Calculated properties

We ran DFT (PBEsol) on trigonal Cd4Zn2Se5Te in P3m1, #156 and found that its shear modulus (Hill average) is 16.34 GPa, its Young's modulus (Hill average) is 44.35 GPa, its elastic constant C11 is 71.47 GPa, its elastic constant C12 is 41.71 GPa, its elastic constant C13 is 37.03 GPa and its elastic constant C33 is 94.07 GPa.

We ran MACE-MPA-0 (machine-learned potential) on tetragonal NiCu3Al4 in P4/mmm, #123 (remark: doubtful: it relaxed to a cell whose proportions differ from the given one's by over 8%) and found that its elastic constant C44 is 60.95 GPa, its Poisson's ratio (Hill average) is 0.367, its longitudinal speed of sound in a polycrystal is 5.403 km/s, its transverse speed of sound in a polycrystal is 2.475 km/s and its elastic Debye temperature is 354.1 K.

When monoclinic Li2SiSe3 in Cc, #9 (same cell size and shape as Li2SiS3) is calculated with DFT (PBEsol), the static dielectric constant is 8.

We ran r2SCAN+SOC on tetragonal ScZrZnCd in I4/mmm, #139 (same cell size and shape as YZrZnCd) and found that its density of states within about 0.2 eV of the Fermi level is 1.001 states/eV per atom.

We ran HSE06 hybrid DFT on cubic LiHfPtTl in F-43m, #216 and found that its elastic constant C44 is 97.00 GPa, its Poisson's ratio (Hill average) is 0.301, its longitudinal speed of sound in a polycrystal is 3.982 km/s, its transverse speed of sound in a polycrystal is 2.124 km/s and its elastic Debye temperature is 274.1 K.

We ran PET-OMAD-S (machine-learned potential) on cristobalite-type BPO4 (at 12 gigapascals) and found that its bulk modulus is 101 GPa. Experiment gives BPO4 (I-4) a bulk modulus of 56 GPa (powder, high-pressure X-ray diffraction).

We ran SOGGA on monoclinic Sr2Ca2Mg2AsP3 in Cm, #8 and found that its formation energy is -1.0 eV per atom.

When cubic Hf3SnC in Pm-3m, #221 is calculated with DFT-LDA, the calculated band gap is 0.0 eV.

We ran MS2 on L12 CrPt3 in Pm-3m, #221 and found that its volume is 14 Å³ per atom. In the lab, it shows a volume of 14.52 Å³/atom (diffraction).

We ran rVV10 on monoclinic I in P2/c, #13 and found that its lattice constant a is 4.441 Å, its lattice constant b is 4.715 Å, its lattice constant c is 8.920 Å, its density is 4.986 g/cm³, its mean distance to the nearest neighbour is 3.005 Å and its β of the conventional cell is 115.2 °. Experimentally, I (I2 molecular solid, Cmce) has a density of 4.93 g/cm³ (298 K).

When monoclinic Ca6Se3O2 in C2/m, #12 (+1% biaxial strain parallel to (001), zero out-of-plane strain) is calculated with r2SCANh, the calculated smallest direct gap is 1.154 eV, the energy relative to the unstrained cell is 1.916 meV/atom and the mean in-plane stress, positive in tension is 1.316 GPa.

We ran DFT (PBEsol) on orthorhombic TaGeSi in Fdd2, #43 (same cell size and shape as MoGeSi) and found that its density of states within about 0.2 eV of the Fermi level is 0.339 states/eV per atom, its Drude plasma energy (mean over directions) is 4.579 eV and its resistivity times mean free path, ρλ (mean over directions) is 14.38 10⁻¹⁶ Ω m².

We ran HSE06 hybrid DFT on CdNbAu2 in P4/mmm and found that its volume is 18 Å³ per atom.

We ran DFT (PBEsol) on rhombohedral ZnAlInTiO6 in R3, #146 and found that its static dielectric constant is 21.

We ran MS-PBEl on cubic VIr2Ga in Fm-3m, #225 and found that its density of states within about 0.2 eV of the Fermi level is 0.812 states/eV per atom, its mean Fermi velocity is 1.682 10⁵ m/s, its spin polarisation near the Fermi level is 77.42 % and its largest spin moment on one atom is 1.707 μB.

We ran DFT-LDA on orthorhombic InGaAl3As5 in Imm2, #44 and found that its volume is 23 Å³ per atom.